Simulation summary

the Au3Ti2(100) surface (space group P4/nmm) (10.1 Å film) was studied in GGA-PBEsol, where its computed bandgap equals 0.00 eV.
Within r²SCAN, Ta on the Nb site (site 1 of 2) in AlZnNb4C2 (space group P-6m2) (1 in 16) is found to have a lattice parameter a of 3.127 Å, a length of lattice vector c of 13.77 Å, a ⟨d⟩ from the doped site to its 3 NNs of 2.172 Å and a relative change in mean atomic volume of -0.134 %.
Pt substituting for Au in Sr8RhAu2 (space group C2/m) (1 in 6) was studied in HSE, where its density of states within about 0.4 eV of the Fermi energy equals 0.550 states/eV per atom.
The (010) surface of Mg2PdAu6 (space group C2/m) (3.9 Å film) was studied in GGA-PBEsol, where its density of states within about 0.2 eV of the Fermi energy equals 0.389 states/eV per atom.
Within LDA, MoAs2 (space group C2/m) (remark: doubtful: it includes the strain energy of another functional's geometry) is found to have an enthalpy of formation of -0.31 eV per atom.
W on the Ni site in NiBa3O4 (space group R-3c) (1 in 4) was studied in GGA-PBEsol, where its lattice parameter a equals 7.796 Å, its length of lattice vector c equals 16.56 Å, its ⟨d⟩ from the doped site to its 3 NNs equals 1.811 Å and its relative change in mean atomic volume equals 1.861 %.
Within r²SCAN, a neutral Au interstitial in PtAu7 (space group Fm-3m) (32-atom cell) is found to have a density of states within about 0.4 eV of the Fermi energy of 0.259 states/eV per atom.
AuUSb2 (space group P4/nmm) was studied in GGA-PBEsol, where its lattice parameter a equals 4.346 Å and its length of lattice vector c equals 9.647 Å. Measurements on AuUSb2 (P4/nmm) find a = 4.375, c = 9.831 Å.
Within v2-sregTM, the LaAcS4(010) surface (space group Cm) (7.7 Å film) is found to have an ionization potential (IP) of 4.45 eV.
Within r2SCAN+rVV10, CuGe2P3 (space group Imm2) is found to have an average volume per atom of 19.0 A^3/atom.
Within HISS, Au on the Pt site in PtNb7 (space group R-3m) (1 in 4) is found to have a density of states within about 0.4 eV of the Fermi energy of 0.577 states/eV per atom.
Within LDA, neutral antisite Ti on the Ge sublattice (next to 5 Ge, 2 Mo and 3 Ti) in Mo2TiGe6 (space group C222) (36-atom cell) is found to have a density of states within about 0.4 eV of the Fermi energy of 0.411 states/eV per atom.